Computed values

| Crystal | Symmetry | System | Theory | Remark | Result | expt. |
|---|---|---|---|---|---|---|
| Al3GaSe6 | R3 | - | MACE-MPA-0+D3(BJ) (machine-learned potential) | - | C44 23.83 GPa; Voigt-Reuss-Hill Poisson ratio ν_VRH 0.327; longitudinal wave velocity of the polycrystalline aggregate 4.801 km/s; isotropic aggregate VS 2.437 km/s; elastic-constant Debye temperature TD 297.5 K | - |
| LiNa2CuTe2 | P-6m2 | - | PET-OMat-S (machine-learned potential) | - | C44 11.34 GPa | - |
| Mn2SeTe | P-4m2 | - | PET-OMat-S (machine-learned potential) | not the ground state | C44 16.63 GPa; Voigt-Reuss-Hill Poisson ratio ν_VRH 0.345; longitudinal wave velocity of the polycrystalline aggregate 3.280 km/s; isotropic aggregate VS 1.597 km/s; elastic-constant Debye temperature TD 174.0 K | - |
| InGaN2 | P4/mmm | - | DFT (PBEsol) | - | C44 146.6 GPa | - |
| cubic zirconium(III) nitride | - | - | DFT (PBEsol) | - | C44 124.8 GPa; Voigt-Reuss-Hill Poisson ratio ν_VRH 0.249; longitudinal wave velocity of the polycrystalline aggregate 8.118 km/s; isotropic aggregate VS 4.693 km/s; elastic-constant Debye temperature TD 681.0 K | C44 = 138 GPa (295 K, neutron scattering), Poisson's ratio = 0.25, Debye temperature = 515 K (calorimetric) |
| Hg5S3Se2 | R3m | - | DFT-LDA | - | C44 12.94 GPa; Voigt-Reuss-Hill Poisson ratio ν_VRH 0.386; longitudinal wave velocity of the polycrystalline aggregate 3.194 km/s; isotropic aggregate VS 1.376 km/s; elastic-constant Debye temperature TD 156.1 K | - |
| Pb4SnSe5 | I4/mmm | - | PET-OMAD-S (machine-learned potential) | - | C44 9.74 GPa | - |
| Ga2AsSb | P3m1 | - | r2SCAN meta-GGA | - | C44 30.86 GPa; Voigt-Reuss-Hill Poisson ratio ν_VRH 0.239; Vickers hardness predicted by an empirical model 5.672 GPa; longitudinal wave velocity of the polycrystalline aggregate 4.504 km/s; isotropic aggregate VS 2.638 km/s; elastic-constant Debye temperature TD 294.5 K | - |
| Fe9PtNi2 | P4/mmm | - | EAM (force field) | doubtful: it relaxed to a cell whose proportions differ from the given one's by over 8% | C44 118.8 GPa | - |
| wolfram (W) | - | - | DFT (PBEsol) | - | C44 146.3 GPa; Voigt-Reuss-Hill Poisson ratio ν_VRH 0.297; longitudinal wave velocity of the polycrystalline aggregate 5.265 km/s; isotropic aggregate VS 2.827 km/s; elastic-constant Debye temperature TD 376.6 K | C44 = 160 GPa (bcc), Poisson's ratio = 0.27 (298 K, typical handbook value, wrought metal), longitudinal speed of sound = 5.2 km/s (298 K), transverse speed of sound = 2.9092 km/s, Debye temperature = 383 K (calorimetric, limit T to 0 K) |
| AlGaN2 | R-3m | in the ScGaN2 lattice | PET-OMAD-S+D3(BJ) (machine-learned potential) | - | C44 57.51 GPa; Voigt-Reuss-Hill Poisson ratio ν_VRH 0.274; longitudinal wave velocity of the polycrystalline aggregate 6.566 km/s; isotropic aggregate VS 3.665 km/s; elastic-constant Debye temperature TD 562.9 K | - |
| Pt2CoPdSi8 | R-3m | - | MACE-MPA-0 (machine-learned potential) | - | C44 22.03 GPa | - |